revTPSS gives Mn$_{3}$Ta$_{5}$ in P4/mmm a mass density of 14.90 g cm⁻³ and a total density of states (TDOS) at E$_{F}$ of 0.33 per eV per atom.
r²SCAN predicts that CaO$_{6}$Pt$_{3}$ in Cmmm has a mass density of 10.08 g cm⁻³, a formation energy ΔE$_{cp}$ relative to the most competing phases of -37 meV/atom and an E$_{coh}$ per atom of 4.86 eV/atom.
r²SCAN gives NbPd$_{12}$Sc$_{3}$ in P4/mmm a shear modulus of 80 GPa and a modulus of elasticity in tension of 207 GPa.
r²SCAN predicts that GeSe in R3m has a volume of 23.8 Å3/atom. Experimentally, GeSe (Pnma) has a volume of 22.57 Å³/atom (diffraction).